crystal & space group & case & method & cell volume per atom [A^3/atom] & measured \\
\hline
TiO2-II & Pbcn & - & MACE-MPA-0 (machine-learned potential) & 10.6 & TiO2 (P42/mnm): volume = 10.39 Å³/atom (300 K, diffraction) \\
IrCoNiAl$_{3}$ & P3m1, #156 & - & MACE-MPA-0 (machine-learned potential) & 12.6 & - \\
3C-SiC & F$\bar{4}$3m, #216 & -3% uniaxial strain along [110] & SevenNet-l3i5 (machine-learned potential) & 10.3 & unstrained SiC (F-43m): volume = 10.35 Å³/atom (diffraction) \\
NbSn$_{2}$S$_{6}$ & P$\bar{3}$m1, #164 & at 2 GPa & r²SCAN+rVV10 & 20.7 & - \\
Ba2ZrTiO6 & P4/mmm & - & rigid-ion Morse (force field) & 13.9 & - \\
NaCl-type KBr & - & - & r2SCAN & 36.1 & volume = 35.69 Å³/atom (diffraction) \\
ordered Zr$_{0.5}$Ti$_{0.5}$O$_{2}$ & Pc, #7 & - & PBE & 11.2 & - \\
Ti$_{3}$Nb$_{3}$Al$_{2}$C$_{4}$ & P$\bar{3}$m1, #164 & - & PET-OMAD-S (machine-learned potential) & 12.8 & - \\